Computed values

DFT-HSE06 run on triclinic Na4Sn5O12 (P-1) finished: lattice thermal conductivity along the a axis at 300 K from the Boltzmann transport equation with HSE06 = 1.67 W/m-K, κL along b at 300 K (BTE, HSE06) = 1.46 W/m-K, lattice thermal cond. κ_latt ∥ c (T = 300 K, HSE06, Boltzmann eq.) = 1.39 W/m-K, phonon mean free path at 50% cumulative lattice thermal conductivity at 300 K (BTE, HSE06) = 18.0 nm, isotopically pure mean κL at 300 K (HSE06, BTE) = 1.57 W/m-K, proportion of heat-carrying phonon scattering due to 4-phonon interactions at 300 K (Peierls-Boltzmann equation, HSE06 hybrid functional) = 14.9 %
DFT-HSE06 run on tetragonal Ga2GeSe (I-42d) finished: lattice thermal conductivity along the a axis at 300 K from the Boltzmann transport equation with HSE06 = 9.14 W/m-K, κL along b at 300 K (BTE, HSE06) = 9.14 W/m-K, lattice thermal cond. κ_latt ∥ c (T = 300 K, HSE06, Boltzmann eq.) = 8.94 W/m-K, phonon mean free path at 50% cumulative lattice thermal conductivity at 300 K (BTE, HSE06) = 85.7 nm, isotopically pure mean κL at 300 K (HSE06, BTE) = 9.27 W/m-K, proportion of heat-carrying phonon scattering due to 4-phonon interactions at 300 K (Peierls-Boltzmann equation, HSE06 hybrid functional) = 9.5 %
DFT-HSE06 run on rhombohedral ZnAlSbTe (R3m) finished: lattice thermal conductivity along the a axis at 300 K from the Boltzmann transport equation with HSE06 = 16.06 W/m-K, κL along b at 300 K (BTE, HSE06) = 16.06 W/m-K, lattice thermal cond. κ_latt ∥ c (T = 300 K, HSE06, Boltzmann eq.) = 14.30 W/m-K, phonon mean free path at 50% cumulative lattice thermal conductivity at 300 K (BTE, HSE06) = 93.9 nm, isotopically pure mean κL at 300 K (HSE06, BTE) = 16.09 W/m-K, proportion of heat-carrying phonon scattering due to 4-phonon interactions at 300 K (Peierls-Boltzmann equation, HSE06 hybrid functional) = 14.6 %
DFT-HSE06 run on CdAl10O16 (R3m) finished: lattice thermal conductivity along the a axis at 300 K from the Boltzmann transport equation with HSE06 = 9.47 W/m-K, κL along b at 300 K (BTE, HSE06) = 9.47 W/m-K, lattice thermal cond. κ_latt ∥ c (T = 300 K, HSE06, Boltzmann eq.) = 11.53 W/m-K, phonon mean free path at 50% cumulative lattice thermal conductivity at 300 K (BTE, HSE06) = 67.3 nm, isotopically pure mean κL at 300 K (HSE06, BTE) = 10.25 W/m-K, proportion of heat-carrying phonon scattering due to 4-phonon interactions at 300 K (Peierls-Boltzmann equation, HSE06 hybrid functional) = 4.0 %
DFT-HSE06 run on Ni2Mn3O8 (C2/m) (remark: without scattering by spins) finished: lattice thermal conductivity along the a axis at 300 K from the Boltzmann transport equation with HSE06 = 16.24 W/m-K, κL along b at 300 K (BTE, HSE06) = 29.40 W/m-K, lattice thermal cond. κ_latt ∥ c (T = 300 K, HSE06, Boltzmann eq.) = 30.91 W/m-K, isotopically pure mean κL at 300 K (HSE06, BTE) = 26.03 W/m-K, lattice thermal conductivity along the most conductive direction at 300 K from the Boltzmann transport equation with HSE06 = 31.55 W/m-K
DFT-HSE06 run on trigonal SNGS (P321) finished: lattice thermal conductivity along the a axis at 300 K from the Boltzmann transport equation with HSE06 = 1.39 W/m-K, κL along b at 300 K (BTE, HSE06) = 1.39 W/m-K, lattice thermal cond. κ_latt ∥ c (T = 300 K, HSE06, Boltzmann eq.) = 2.02 W/m-K, phonon mean free path at 50% cumulative lattice thermal conductivity at 300 K (BTE, HSE06) = 7.7 nm, isotopically pure mean κL at 300 K (HSE06, BTE) = 1.61 W/m-K, proportion of heat-carrying phonon scattering due to 4-phonon interactions at 300 K (Peierls-Boltzmann equation, HSE06 hybrid functional) = 18.9 %
DFT-HSE06 run on monoclinic Sc2GeTe4 (C2/m) finished: lattice thermal conductivity along the a axis at 300 K from the Boltzmann transport equation with HSE06 = 0.78 W/m-K, κL along b at 300 K (BTE, HSE06) = 1.04 W/m-K, lattice thermal cond. κ_latt ∥ c (T = 300 K, HSE06, Boltzmann eq.) = 0.84 W/m-K, phonon mean free path at 50% cumulative lattice thermal conductivity at 300 K (BTE, HSE06) = 7.9 nm, isotopically pure mean κL at 300 K (HSE06, BTE) = 0.89 W/m-K, proportion of heat-carrying phonon scattering due to 4-phonon interactions at 300 K (Peierls-Boltzmann equation, HSE06 hybrid functional) = 16.3 %
DFT-HSE06 run on Mg3WN4 (Pmn21) finished: lattice thermal conductivity along the a axis at 300 K from the Boltzmann transport equation with HSE06 = 37.02 W/m-K, κL along b at 300 K (BTE, HSE06) = 30.37 W/m-K, lattice thermal cond. κ_latt ∥ c (T = 300 K, HSE06, Boltzmann eq.) = 39.21 W/m-K, phonon mean free path at 50% cumulative lattice thermal conductivity at 300 K (BTE, HSE06) = 197.8 nm, isotopically pure mean κL at 300 K (HSE06, BTE) = 36.90 W/m-K, proportion of heat-carrying phonon scattering due to 4-phonon interactions at 300 K (Peierls-Boltzmann equation, HSE06 hybrid functional) = 2.2 %
DFT-HSE06 run on geikielite (MgTiO3) (R-3) finished: lattice thermal conductivity along the a axis at 300 K from the Boltzmann transport equation with HSE06 = 11.46 W/m-K, κL along b at 300 K (BTE, HSE06) = 11.46 W/m-K, lattice thermal cond. κ_latt ∥ c (T = 300 K, HSE06, Boltzmann eq.) = 10.47 W/m-K, phonon mean free path at 50% cumulative lattice thermal conductivity at 300 K (BTE, HSE06) = 43.7 nm, isotopically pure mean κL at 300 K (HSE06, BTE) = 11.25 W/m-K, proportion of heat-carrying phonon scattering due to 4-phonon interactions at 300 K (Peierls-Boltzmann equation, HSE06 hybrid functional) = 4.6 % [experiment: thermal conductivity 6.7 W/(m K) (ceramic, 298 K, 1.7% porosity), thermal conductivity 7.53 W/(m K) (commercial dielectric ceramic grade)]
DFT-HSE06 run on monoclinic aluminum niobate finished: lattice thermal conductivity along the a axis at 300 K from the Boltzmann transport equation with HSE06 = 15.08 W/m-K, κL along b at 300 K (BTE, HSE06) = 21.73 W/m-K, lattice thermal cond. κ_latt ∥ c (T = 300 K, HSE06, Boltzmann eq.) = 15.25 W/m-K, phonon mean free path at 50% cumulative lattice thermal conductivity at 300 K (BTE, HSE06) = 75.1 nm, isotopically pure mean κL at 300 K (HSE06, BTE) = 17.39 W/m-K, proportion of heat-carrying phonon scattering due to 4-phonon interactions at 300 K (Peierls-Boltzmann equation, HSE06 hybrid functional) = 3.2 % [experiment: thermal conductivity 2 W/(m K) (polycrystal, 90.6% dense, 298 K, laser flash with DSC heat capacity)]
DFT-HSE06 run on trigonal calcium magnesium nitride (P-3m1) finished: lattice thermal conductivity along the a axis at 300 K from the Boltzmann transport equation with HSE06 = 16.61 W/m-K, κL along b at 300 K (BTE, HSE06) = 16.61 W/m-K, lattice thermal cond. κ_latt ∥ c (T = 300 K, HSE06, Boltzmann eq.) = 13.30 W/m-K, phonon mean free path at 50% cumulative lattice thermal conductivity at 300 K (BTE, HSE06) = 26.2 nm, isotopically pure mean κL at 300 K (HSE06, BTE) = 15.95 W/m-K, proportion of heat-carrying phonon scattering due to 4-phonon interactions at 300 K (Peierls-Boltzmann equation, HSE06 hybrid functional) = 6.4 %
DFT-HSE06 run on alpha-hafnium tetrafluoride finished: lattice thermal conductivity along the a axis at 300 K from the Boltzmann transport equation with HSE06 = 4.50 W/m-K, κL along b at 300 K (BTE, HSE06) = 4.50 W/m-K, lattice thermal cond. κ_latt ∥ c (T = 300 K, HSE06, Boltzmann eq.) = 7.41 W/m-K, phonon mean free path at 50% cumulative lattice thermal conductivity at 300 K (BTE, HSE06) = 25.4 nm, isotopically pure mean κL at 300 K (HSE06, BTE) = 5.50 W/m-K, proportion of heat-carrying phonon scattering due to 4-phonon interactions at 300 K (Peierls-Boltzmann equation, HSE06 hybrid functional) = 4.8 %